First-principles data

ZrO2 (zirconium(IV) oxide) in Pca21 by DFT (PBEsol) -> calculated band gap 3.86 eV; vs experiment: ZrO2 (P21/c): band gap 5.5 eV
ordered AlP0.5As0.5 in R3m, under biaxial strain of +1.2% in the (0001) plane by GW (G₀W₀@PBE) -> calculated band gap 2.09 eV
GaAl3S6 in R3, +1.6% biaxial strain in the (0001) plane by DFT (PBEsol) -> calculated band gap 1.74 eV
Ge2 Mg1 O6 Sn3 in P4mm, constrained to the MgCd2Sn3O6 lattice by vdW-DF-cx -> calculated band gap 1.24 eV
anatase (titanium(IV) oxide), under biaxial strain of -3% in the (001) plane by LDA (VWN) -> calculated band gap 2.39 eV; vs experiment: unstrained TiO2 (anatase, I41/amd): band gap 3.2 eV
Fe1 Ni1 in R-3m by revTPSS -> calculated band gap 0.00 eV
SbNbO4 in Cmmm by HSE06@PBE -> calculated band gap 1.41 eV; vs experiment: SbNbO4 (Pna21): band gap 3.1 eV (powder, diffuse reflectance)
Zn3CdTe4 in P63mc by HSE06@PBE -> calculated band gap 1.98 eV
Al3 Co3 Ta1 Ti1 in Pmm2, under 3 GPa pressure by DFT-LDA -> calculated band gap 0.00 eV
Li2 Mg1 O7 Sb2 in I4/mmm by PBE+D4 -> calculated band gap 0.67 eV
As1 Cd2 I1 in P3m1, [0001], [1-100] shear strain component = +1.5% by B3PW91 -> calculated band gap 0.83 eV
Pd3 Rb2 Te4 in Fddd by LAK -> calculated band gap 0.69 eV